Formula & Space group & Method & Remark & Result & observed \\
\hline
tetragonal CuBi$_2$O$_6$ & P4$_2$/mnm, #136 & SevenNet-l3i5 (machine-learned potential) & - & Hill shear modulus 30.23 GPa; isotropic Young's modulus in the Voigt–Reuss–Hill (VRH) scheme 83.70 GPa; elastic constant C$_{11}$ 134.2 GPa; elastic constant C$_{12}$ 100.7 GPa; elastic constant C$_{13}$ 102.2 GPa; elastic constant C$_{33}$ 249.1 GPa & - \\
Al2O3 & R-3 & CHGNet 0.3.0 (machine-learned potential) & - & Hill shear modulus 97.37 GPa; isotropic Young's modulus in the Voigt–Reuss–Hill (VRH) scheme 243.9 GPa; energy relative to the C2/m phase 53.64 meV per atom; Poisson's ratio ν$_H$ in the Hill approximation 0.253; longitudinal sound velocity v$_l$ (polycrystalline) 8.945 km s⁻¹; shear sound speed (polycrystalline) 5.145 km s⁻¹ & Al2O3 (R-3c): shear modulus 162 GPa (isotropic average), Poisson's ratio 0.26 (FP alumina fibre); Al2O3 (phase not stated): longitudinal speed of sound 10.56 km/s (ceramic, 99.5% alumina with aluminosilicate glass, density 3.89 g/cm3), transverse speed of sound 6.373 km/s (polycrystal, 298 K, sintered, density 3.972 g/cm3, ultrasonic interferometry); Al2O3 (α, R-3c): Young's modulus 390 GPa (ceramic) \\
Al5P2As3 & R3m & SevenNet-l3i5+D3(BJ) (machine-learned potential) & - & Hill shear modulus 34.51 GPa; isotropic Young's modulus in the Voigt–Reuss–Hill (VRH) scheme 91.21 GPa; elastic constant C$_{11}$ 143.2 GPa; elastic constant C$_{12}$ 64.73 GPa; elastic constant C$_{13}$ 51.14 GPa; elastic constant C$_{33}$ 146.2 GPa & - \\
CuPt-type PtAg & - & EAM (force field) & - & Hill shear modulus 55.24 GPa; isotropic Young's modulus in the Voigt–Reuss–Hill (VRH) scheme 151.1 GPa; energy relative to the P63/mmc phase -1.84 meV per atom; Poisson's ratio ν$_H$ in the Hill approximation 0.368; longitudinal sound velocity v$_l$ (polycrystalline) 4.009 km s⁻¹; shear sound speed (polycrystalline) 1.834 km s⁻¹ & - \\
cubic perovskite calcium titanium oxide & - & MACE-MPA-0 (machine-learned potential) & - & Hill shear modulus 101.2 GPa; isotropic Young's modulus in the Voigt–Reuss–Hill (VRH) scheme 255.7 GPa; elastic constant C$_{11}$ 332.5 GPa; elastic constant C$_{12}$ 104.1 GPa; elastic constant C$_{44}$ 93.31 GPa & CaTiO3 (perovskite, Pnma): shear modulus 104 GPa \\
hexagonal gallium(III) arsenide & P6$_3$/mmc, #194 & GFN1-xTB (tight binding) & - & Hill shear modulus 16.80 GPa; isotropic Young's modulus in the Voigt–Reuss–Hill (VRH) scheme 46.40 GPa; energy relative to zinc blende 255.4 meV per atom & GaAs (F-43m): shear modulus 46.6 GPa, Young's modulus 117 GPa \\
monoclinic RuCo & Pm, #6 & SevenNet-l3i5 (machine-learned potential) & - & Hill shear modulus 76.90 GPa; isotropic Young's modulus in the Voigt–Reuss–Hill (VRH) scheme 206.7 GPa & - \\
orthorhombic InAlAsBi & Pmm2, #25 & PBE+D3(BJ) & doubtful & Hill shear modulus 23.89 GPa; isotropic Young's modulus in the Voigt–Reuss–Hill (VRH) scheme 61.56 GPa; Poisson's ratio ν$_H$ in the Hill approximation 0.288; longitudinal sound velocity v$_l$ (polycrystalline) 3.702 km s⁻¹; shear sound speed (polycrystalline) 2.018 km s⁻¹; Debye temperature Θ$_D$ from the average sound velocity 215.4 K & - \\
PbB2SnO6 & R-3 & MACE-MPA-0 (machine-learned potential) & - & Hill shear modulus 46.44 GPa; isotropic Young's modulus in the Voigt–Reuss–Hill (VRH) scheme 122.0 GPa; elastic constant C$_{11}$ 222.0 GPa; elastic constant C$_{12}$ 79.25 GPa; elastic constant C$_{13}$ 79.80 GPa; elastic constant C$_{33}$ 115.6 GPa & - \\
orthorhombic cuprous aluminate & Pna2$_1$, #33 & rigid-ion Morse (force field) & doubtful: it relaxed to a cell whose proportions differ from the given one's by over 8% & Hill shear modulus 50.15 GPa; isotropic Young's modulus in the Voigt–Reuss–Hill (VRH) scheme 138.7 GPa; Poisson's ratio ν$_H$ in the Hill approximation 0.383; longitudinal sound velocity v$_l$ (polycrystalline) 6.927 km s⁻¹; shear sound speed (polycrystalline) 3.020 km s⁻¹; Debye temperature Θ$_D$ from the average sound velocity 483.7 K & - \\
cubic GeSi & Fm$\bar{3}$m, #225 & CHGNet 0.3.0 (machine-learned potential) & - & Hill shear modulus 22.12 GPa; isotropic Young's modulus in the Voigt–Reuss–Hill (VRH) scheme 61.73 GPa; elastic constant C$_{11}$ 151.3 GPa; elastic constant C$_{12}$ 71.79 GPa; elastic constant C$_{44}$ 14.62 GPa; Poisson's ratio ν$_H$ in the Hill approximation 0.395 & - \\
tetragonal Mg$_8$SnSiGe$_2$ & I4/mmm, #139 & PET-OMat-S (machine-learned potential) & - & Hill shear modulus 35.06 GPa; isotropic Young's modulus in the Voigt–Reuss–Hill (VRH) scheme 83.59 GPa; elastic constant C$_{11}$ 94.43 GPa; elastic constant C$_{12}$ 21.39 GPa; elastic constant C$_{13}$ 20.78 GPa; elastic constant C$_{33}$ 92.71 GPa & - \\